DFT results

| crystal | symmetry | system | experiment | theory | remark | result |
|---|---|---|---|---|---|---|
| YLuS2Te | C2, no. 5 | - | - | DFT (PBEsol) | doubtful: it relaxed to a cell whose proportions differ from the given one's by over 8% | elastic Debye temperature 236.9 K |
| GaAl2As3 | Pm, no. 6 | - | - | PET-MAD-S 1.6 (machine-learned potential) | - | bulk modulus 67 GPa |
| In2GaAs3 | C222_1, no. 20 | (110) surface, 17.0 Å film | - | hybrid DFT (HSE06) | - | theoretical band gap 1.32 eV |
| La4Au2Ag3 | P-3m1, no. 164 | neutral Au antisite on the La site (AuLa) (7-fold site), 36-atom cell, from the pure elements | - | SevenNet-0 (machine-learned potential) | - | formation energy -0.22 eV |
| LaCu2Zn4 | I4/mmm, no. 139 | (101) surface, 8.0 Å film | - | DFT (r2SCAN) | - | mean distance to the nearest neighbour 2.559 Å; distance between the film's outermost nuclei 6.796 Å; shortest distance between two atoms 2.436 Å |
| Ag2Au2AsP3O8 | Pm | - | - | rev-vdW-DF2 | - | volume 15.6 Å³ per atom |
| SnAt2 | P6_3mc, no. 186 | - | - | N12-SX | - | theoretical band gap 1.56 eV |
| La4GeAs2 | I-42d | Bi substituting for Ge, 1 in 4 | - | DFT (r2SCAN) | - | density of states within about 0.4 eV of the Fermi level 0.795 states/eV per atom |
| Ti2RuAl3 | P6_3/mmc, no. 194 | (10-10) surface, 13.2 Å film | - | DFT (PBEsol) | - | work function 3.98 eV |
| C49 titanium disilicide | - | - | TiSi2 (Fddd): formation enthalpy = -171 kJ/mol (solute-solvent drop calorimetry) | DFT (r2SCAN) | - | formation energy -0.55 eV per atom |
| YAlO3 | Pnma | - | - | hybrid DFT (HSE06) | - | theoretical widest gap near the Fermi level 7.437 eV; theoretical gap between filled and empty levels 7.437 eV |
| Ge3As2P | C2/m, no. 12 | 2D slab, 1 layer | - | HSE06+D3(BJ) | - | ionization potential 5.87 eV |